DFT results

With PBE0, we obtain for Al₂₄Ge₅O₄₈Tc (P2/m) a formation energy from the elements of -2.82 eV/atom.

With SCAN, we obtain for OSc₃ (P3̄m1) (remark: the magnetic order is undecided) a magnetic moment of 0.04 μ_B/atom.

Calculations on Y2Te2S (R-3m) with HSE06+D3 yield a calculated energy gap of 0.78 eV.

With r2SCAN+rVV10, we obtain for Al₃CsGeIr₄ (P4/nmm) a volume per atom of 17.8 Å3/atom.

Calculations on sodium magnesium orthophosphate (NaMgPO₄) (Pnma) with DFT-r2SCAN yield a modulus of elasticity in shear of 51 GPa and an E-modulus of 131 GPa.

Calculations on ortho-II YBCO6.5 with DFT-r2SCAN yield a largest site-resolved magnetic moment of 0.47 μ_B, a Js of 0.00 T, a spin polarization ratio at the Fermi energy (absolute value) of 0.00 % and an energy gain of the FM state over the most stable alternative spin configuration of -40 meV per magnetic atom.

With DD-r2SCANH, we obtain for α-quartz SiO2 (P3221) a minimum direct energy gap less the fundamental gap with the dielectric-dependent hybrid DD-r²SCANH of 0.31 eV.

With r2SCAN+rVV10, we obtain for AlBa₃HO₄ (I4/mcm) a crystal density of 5.66 g/cc, a ΔE vs. competing phases of 22 meV per atom and a cohesive energy of 5.42 eV/atom.

With r2SCAN+rVV10, we obtain for zinc aluminate spinel (Fd3̄m) a magnetic moment of 0.00 μ_B/atom.

Calculations on GaS₂Y (R3̄m) with r2SCAN+rVV10 yield a formation energy from the elements of -1.53 eV/atom.

With DFT-r2SCAN, we obtain for Na2Li9Ti19WB48 (P6/mmm) a magnetic moment of 0.00 μ_B/atom.

Experimentally, Hg6O7Si2 (C2/m) has a volume of 16.74 Å³/atom (diffraction). With DFT-r2SCAN, we obtain for Hg₆O₇Si₂ (C2/m) a volume per atom of 17.1 Å3/atom.

With DFT-PBEsol, we obtain for the Ga₄LaZn₂(110) surface (P4̄m2) a work function φ of 3.63 eV.

With r2SCAN+rVV10, we obtain for Te₄V₃ (C2/m) (remark: the magnetic order is undecided) a largest site-resolved magnetic moment of 2.15 μ_B, a Js of 0.00 T, a spin polarization ratio at the Fermi energy (absolute value) of 0.00 % and an energy gain of the FM state over the most stable alternative spin configuration of -3 meV per magnetic atom.

With r2SCAN+rVV10, we obtain for BiIn2O3F3 (P21212) a magnetic moment of 0.00 μ_B/atom.

Calculations on MgPt₃SbTl (P6₃/mmc) with r2SCAN+rVV10 yield a magnetic moment of 0.00 μ_B/atom.

Calculations on Hf2FeCo5B2 (P4/mbm) (pair: Fe Hf) with a learned potential, in random cells that it relaxed and DFT didn't yield an ordering energy from a machine-learning potential, with cells relaxed by the potential rather than by DFT of 87 meV per atom.

With DFT-r2SCAN, we obtain for a neutral N vacancy in ZrW3N6 (P63/mcm) a change in total cell magnetization due to one vacancy of 0.00 μ_B.

With DFT-r2SCAN, we obtain for SrC2 (P3121) a modulus of elasticity in shear of 14 GPa and an E-modulus of 37 GPa.

Calculations on Ba₅O₁₅Ru₄ (R3̄m) with DFT-r2SCAN yield a compression modulus of 109 GPa.

With HSE06 without dispersion (on r2SCAN+rVV10's structures), we obtain for CdPd2Te6 (R-3) (scheme: MBD-FI, parts: layers) a HSE06 interlayer binding energy without van der Waals correction of 19.1 meV/Å^2.

Experiment gives TaTe2 (monoclinic, C2/m) a density of 9.4 g/cm³ (298 K). Calculations on tantalum(IV) telluride (TaTe₂) (R3m) with r2SCAN+D4 yield a crystal density of 8.62 g/cc and a ΔE vs. competing phases of 17 meV per atom.

Calculations on As₄Ga₃In (P4̄3m) with the study of doping limits (r2SCAN+rVV10, against HSE06's band edges) yield an upper limit of the Fermi level under n-type doping, measured down from the CBM of -0.58 eV, a p-type Fermi-level pinning energy above the valence-band maximum of -0.70 eV and a doping limit (lesser of n-type and p-type) of -0.70 eV.

Calculations on ditantalum pentoxide (Ta₂O₅) (I4₁/amd) with an optimally tuned hybrid (PBE-based, with a spin-orbit correction) yield a calculated Eg^dir − Eg (optimally tuned hybrid) of 0.44 eV.